Crystal & Symmetry & System & Method & Remark & Result & measured \\
\hline
cubic Mg2Si & - & [111] axis strained uniaxially by -1% & WC & - & mean atomic volume 21.1 Å^3/atom & unstrained Mg2Si (Fm-3m): volume = 21.22 Å³/atom (diffraction) \\
ScAlN2 & #26 & [010] axis strained uniaxially by +1.5% & HSE06 & - & calculated energy band gap 2.66 eV & - \\
ScRhCuZn & #216 & - & r²SCAN & - & ΔEf -0.51 eV atom⁻¹ & - \\
BFCl2 & #63 & - & rVV10 & without LO-TO splitting & highest optical phonon frequency at Γ 1209 cm-1 & - \\
HgAl2Se2Te2 & #5 & - & PBEsol & without LO-TO splitting & highest optical phonon frequency at Γ 354 cm-1 & - \\
InAl3AsP3 & Amm2 & - & LDA & doubtful: it includes the strain energy of another functional's geometry & ΔEf -0.47 eV atom⁻¹ & - \\
Mg2HgZnTe2Se2 & Pmm2 & - & mBEEF & - & hole effective mass (harmonic mean over directions) 0.306 m_e; mixing enthalpy with respect to Pmm2 Mg2HgZnTe4 and Pmm2 Mg2HgZnSe4 17.64 meV/atom & - \\
Sr2CN2F2 & #164 & uniaxial [1-100] strain of +1%, laterally clamped & SevenNet-l3i5 (machine-learned potential) & - & wavenumber of the lowest-lying optical phonon at the Brillouin zone centre (negative if imaginary) 72.22 cm-1 & - \\
InGa3N3Sb & #6 & - & PBEsol & - & wavenumber of the lowest-lying optical phonon at the Brillouin zone centre (negative if imaginary) 54.51 cm-1 & - \\
Ni2CuAl & #139 & - & PBEsol & - & polycrystalline longitudinal sound velocity 6.184 km s⁻¹; S-wave velocity of the polycrystalline material 3.227 km s⁻¹; Debye temperature from elastic wave velocities 480.5 K & - \\
Rb2TeO4 & #139 & - & HSE06 & - & compression modulus 57 GPa & - \\
AgCuZnGeTe4 & #82 & -1.5% biaxial strain parallel to (001) & MACE-MPA-0 (machine-learned potential) & without LO-TO splitting & highest optical phonon frequency at Γ 194 cm-1 & - \\
CuTl2PS2 & #119 & - & PET-OMat-S (machine-learned potential) & without LO-TO splitting & highest optical phonon frequency at Γ 268 cm-1 & - \\
CoAs2 & P21/c & +0.5% uniaxial strain along [010] & PBEsol & - & strain energy 0.386 meV/atom; uniaxial stress (tension positive) 1.640 GPa & - \\
InBN2 & #115 & +0.75% biaxial strain parallel to (110) & r²SCAN & - & out-of-plane strain normal to (110) -0.759 % & - \\
CdHg2ZnTe4 & #82 & - & rev-vdW-DF2 & - & ΔEf -0.24 eV atom⁻¹ & - \\
Hf8Ag2CuNi & #139 & - & PBEsol & - & mean atomic volume 18.8 Å^3/atom & - \\
Cd3Sn2Se2Te3 & #160 & - & PBEsol & - & wavenumber of the lowest-lying optical phonon at the Brillouin zone centre (negative if imaginary) 35.51 cm-1 & - \\
CaLa2Cd3 & #123 & with the lattice vectors of CaLa2Zn3 & SevenNet-0 (machine-learned potential) & without LO-TO splitting & highest optical phonon frequency at Γ 160 cm-1 & - \\
CsAg2Br3 & #71 & - & HSE06 & - & ΔEf -1.03 eV atom⁻¹ & - \\
CsRbLi3Br5 & #8 & - & r²SCAN & - & mean atomic volume 30.3 Å^3/atom & - \\
ZrNbGa & #139 & - & HSE06 & - & mean density of states in a window of roughly ±0.4 eV centred on EF 0.636 states/eV per atom & - \\
AgAlSSe & #24 & - & HSE06 & - & calculated energy band gap 2.70 eV & - \\
ZnO & #156 & - & B3PW91 & - & calculated energy band gap 2.67 eV & ZnO (phase not stated): band gap = 3.2 eV (near room temperature) \\
SrNi2In2 & I4/mmm & - & LDA & - & calculated energy band gap 0.00 eV & - \\
Cu2Ga2SeSTe2 & #5 & - & SevenNet-l3i5 (machine-learned potential) & - & isotropic shear modulus μ (Hill approximation) 21.18 GPa; modulus of elasticity (Hill average) 56.51 GPa; highest Γ-point phonon frequency of the simulation cell 282.4 cm-1; mixing enthalpy with respect to I212121 CuGaSTe and I212121 CuGaSeTe -2.566 meV/atom; Hill-averaged Poisson ratio 0.334; polycrystalline longitudinal sound velocity 3.972 km s⁻¹ & - \\
MgGa4As4Se & #160 & - & PBEsol & - & mean atomic volume 23.4 Å^3/atom & - \\
Ba2AgSb & #225 & with the lattice vectors of Ca2AgSb & r²SCAN & - & mean NN distance 3.264 Å; ⟨d⟩ from the Ba site to its 8 NNs 3.264 Å & - \\
BaAgGe & #129 & - & r²SCAN & - & ρ × λ parallel to the c axis 222.2 10⁻¹⁶ Ω m² & - \\
MnNbAl & #194 & - & TM & - & net magnetic moment μ 0.77 Bohr magnetons per atom & - \\
La2CdPbO4Br2 & #38 & - & r²SCAN & - & direction-averaged optical dielectric constant 4.275; directionally averaged long-wavelength refractive index 2.068 & - \\
Si5C4Ge & #8 & - & HSE06 & - & mean atomic volume 11.9 Å^3/atom & - \\